Simulation summary

- zinc-blende silicon carbide: GW (G0W0@PBE) calculated bandgap energy 2.17 eV; vs experiment: band gap = 2.3 eV (β (cubic, 3C))
- Ti2SiGe (Pmmm): SCAN (remark: doubtful: it includes the strain energy of another functional's geometry) enthalpy of formation -0.53 eV atom⁻¹
- hexagonal gadolinia: r²SCAN+rVV10 magnetic moment per atom 2.80 μB per atom
- CuPt-ordered InAlP2 (R3m): PBE+D3 m_e* 0.33 mₑ
- SbVSe4 (P-6m2): PET-OMat-S (machine-learned potential) (remark: doubtful: it includes the strain energy of another functional's geometry) enthalpy of formation -0.24 eV atom⁻¹
- PbSi2Ge3 (Cm), +1.5% biaxial strain in the (100) plane: GGA-PBEsol longest center-to-vertex distance in the Pb coordination polyhedron 2.714 Å, relative change in the (100) interplanar spacing -1.371 %
- Pb2GaNbO6 (P4/mmm), +1% biaxial strain in the (100) plane, other dimensions held: revPBE calculated minimum direct band gap 1.319 eV
- FePtPdNi (Pmmm), +2.4% (100) biaxial strain, out-of-plane dimension fixed: GGA-PBEsol magnetic moment per atom 1.18 μB per atom
- body-centered cubic vanadium, biaxially strained by +1.5% in the (110) plane: GGA-PBEsol cell volume per atom 13.1 Å3/atom; vs experiment: unstrained V (Im-3m): volume = 13.72 Å³/atom (diffraction)
- cubic perovskite LAO, uniaxial [001] strain of +1%: HSE06@PBE calculated minimum direct band gap 5.205 eV; vs experiment: unstrained LaAlO3 (perovskite, R-3c): band gap = 5.6 eV
- Ta3Se2S4, two-dimensional structure: GGA-PBEsol calculated bandgap energy 0.00 eV
- nickel(II) tungstate (P2/c), -3.6% uniaxial deformation along [001], cell otherwise fixed: GGA-PBEsol (remark: doubtful: the gap is so narrow that the bands may be inverted) reciprocal of the direction-averaged inverse hole effective mass 0.940 mₑ
- TaZrTi2Si8 (Amm2): r2SCAN meta-GGA average DOS within approximately ±0.4 eV of the Fermi level 0.323 states/eV per atom
- chalcopyrite silver aluminium selenide, biaxially strained by -3% in the (100) plane: GGA-PBE unit cell dimension c 10.79 Å, crystal density 4.927 g/cm^3, average nearest-neighbor distance ⟨d_NN⟩ 2.471 Å, minimum distance from Ag to its nearest neighbors 2.660 Å, longest center-to-vertex distance in the Ag coordination polyhedron 2.667 Å, relative change in the (100) interplanar spacing 3.786 %; vs experiment: unstrained AgAlSe2 (chalcopyrite, I-42d): a = 5.95, c = 10.75 Å, density = 5.07 g/cm³ (X-ray)
- GaAl2PAs2 (P3m1), at 1 gigapascals: GGA-PBEsol cell volume per atom 21.7 Å3/atom
- CdZnTe2 (P3m1), biaxially strained by +0.75% in the (0001) plane: CHGNet 0.3.0 (machine-learned potential) cell volume per atom 32.9 Å3/atom
- K2NiF4-type La2NiO4: GGA-PBEsol magnetic moment per atom 0.07 μB per atom
- Hg4S2TeSe (P-4m2), biaxially strained by +3.6% in the (110) plane: B3LYP (remark: doubtful: the step to a band edge, which was taken from another method's bands, may not hold here) calculated bandgap energy 0.48 eV
- MoWS3Se (P3m1): DFT-LDA (remark: doubtful: it includes the strain energy of another functional's geometry) enthalpy of formation -0.97 eV atom⁻¹
- Fe3Co2Ni (P-3m1), biaxially strained by +1.5% in the (0001) plane: GGA-PBEsol magnetic moment per atom 2.03 μB per atom
- Ga3N2As (Imm2): PBE+D4 cell volume per atom 14.6 Å3/atom
- Sr3CaSe4 (Cmmm), biaxially strained by -2.4% in the (001) plane: PET-OMAD-S+D3(BJ) (machine-learned potential) (remark: without LO-TO splitting) highest optical phonon frequency at Γ 216 cm^-1
- CaPd2P2 (I4/mmm), +3% biaxial strain in the (001) plane, other dimensions held: GGA-PBEsol average nearest-neighbor distance ⟨d_NN⟩ 2.523 Å, minimum distance from P to its nearest neighbors 2.226 Å, longest center-to-vertex distance in the P coordination polyhedron 2.482 Å
- HfZrTi2N4 (Pmmm): MACE-MPA-0 (machine-learned potential) G_H 131.3 GPa, aggregate Young's modulus Y (VRH) 337.2 GPa, ν_H 0.285, polycrystalline P-wave velocity 7.385 km/s, transverse elastic wave velocity in the polycrystal 4.053 km/s, Debye temperature from elastic wave velocities 605.8 K